Zn3SeTe2 [Cc] by r²SCAN -> volume 26.5 Å³ per atom
Cu2AgCo3 [P3m1] by EAM (force field) -> volume 12.6 Å³ per atom
Cu2CaSiSe4 [I222] by r²SCAN -> volume 22.1 Å³ per atom
Sn2AgCuNi2 [Amm2] by r²SCAN -> volume 17.3 Å³ per atom
Pt6Mg2B [Fm-3m] by PET-OMat-S (machine-learned potential) -> volume 15.0 Å³ per atom
TiAu9 [C2/m] by EAM (force field) -> volume 17.2 Å³ per atom
RhAg2F8 [C2/m] by GGA-PBEsol -> volume 14.2 Å³ per atom
Hg2Cd3SeTe4 [Imm2] by r²SCAN -> volume 34.1 Å³ per atom
Al5IrNi2Co2 [C2/m] by GGA-PBEsol -> volume 12.0 Å³ per atom
Bi2GaIn [I-42d] by GGA-PBEsol -> volume 34.7 Å³ per atom
NiCeSb2 [P4/nmm] by GGA-PBEsol -> volume 21.9 Å³ per atom
AlNi4Nb [F-43m] by r²SCAN -> volume 12.2 Å³ per atom
PtPd3Zr3As4 [Cm] by r²SCAN -> volume 20.4 Å³ per atom
IrSc2Mg [P4/mmm] by r²SCAN -> volume 20.4 Å³ per atom
Ba2PI [R-3m] by MACE-MPA-0 (machine-learned potential) -> volume 40.9 Å³ per atom
Ta4SrBa4O15 [P-3m1] by r²SCAN -> volume 14.3 Å³ per atom
ZrGe3O8 [P2] by r²SCAN -> volume 9.9 Å³ per atom
TiSi3O8 [Immm] by rigid-ion Morse (force field) -> volume 8.9 Å³ per atom
SnGeSSe3 [Cm] by r2SCAN+D3(BJ) -> volume 23.8 Å³ per atom
Al3V2 [Cmcm] by GGA-PBEsol -> volume 14.3 Å³ per atom
nickel tungsten oxide [P21/c] by GGA-PBEsol -> volume 10.6 Å³ per atom; vs measured: NiWO4 (P2/c): volume 10.65 Å³/atom (diffraction)
Ta2SnS6 [P-1] by rev-vdW-DF2 -> volume 20.5 Å³ per atom
CuKSi2 [P4/mmm] by r²SCAN -> volume 40.2 Å³ per atom
Ba4H4Se4I3Br [Cm] by PET-OMat-S (machine-learned potential) -> volume 36.1 Å³ per atom